With HSE06 hybrid DFT, we obtain for AlSiTe (R-3m) a theoretical min. direct gap of 1.96 eV and a theoretical E_g (with SOC) of 1.48 eV.

With HSE06 hybrid DFT, we obtain for CuZn2InS4 (I-4) a theoretical bandgap of 2.02 eV.

With r2SCAN meta-GGA, we obtain for kesterite-type Ag2ZnGeS4 a cell volume per atom of 21.5 A^3/atom.

As measured, CaTa2O6 (Pnma) has a volume of 12.41 Å³/atom (diffraction). With r2SCAN meta-GGA, we obtain for CaTa2O6 (Pbcn, No. 60) a cell volume per atom of 12.6 A^3/atom.

Calculations on SrCu2GeSe2S2 (P3121) (elements: metals) with r2SCAN meta-GGA (remark: another defect is cheaper) yield a lowest antisite pair formation energy of 2.08 eV.

Calculations on the (001) surface of ScTiNiSi2 (C2/m, No. 12) (spin-restricted) with r2SCAN meta-GGA yield a surface energy γ of 1.59 J/m2.

Calculations on P_S in K2PdSi5S12 (I4/mcm, No. 140) with r2SCAN, against HSE06's band edges yield an acceptor level above the VBM of 1.30 eV and an energy separation between the deepest defect level and the nearest band edge of 1.30 eV.

With DFT (PBEsol), we obtain for Sr2NiBi (Pnma) a ΔH_f of -0.49 eV atom⁻¹.

Calculations on Cs2PdGeO4 (P42/m, No. 84) with r2SCAN meta-GGA yield a magnetic moment per atom of 0.00 μB/atom.

Calculations on the (91-1) surface of Ag2AuIn3O6 (C2/m) with r2SCAN+rVV10 yield a surface energy γ of 1.23 J/m2.

Calculations on the (110) surface of L21 Pd2ZrAl with r2SCAN meta-GGA yield a r²SCAN adsorption energy of CO of -2.28 eV.

With r2SCAN+rVV10, we obtain for MgSe (P2/m) a cell volume per atom of 22.7 A^3/atom.

Calculations on Hf12Al4C9 (C2/m, No. 12) with r2SCAN meta-GGA yield a cell volume per atom of 14.2 A^3/atom.

With r2SCAN meta-GGA, we obtain for Ca2PbZrO6 (P21/c) a bulk modulus K of 147 GPa.

With r2SCAN+rVV10, we obtain for the (100) surface of Zn2InSbTe2 (Imm2, No. 44) a surface energy γ of 0.50 J/m2.

Calculations on the (201) surface of Ta2TcB2 (P4/mbm, No. 127) with RPBE (remark: on (201), next to B, Ta and Tc, at a higher saddle than the lowest, with the bond at 1.67 Å) yield a transition-state energy E_TS for dissociative adsorption of N2 with the RPBE functional of 0.72 eV.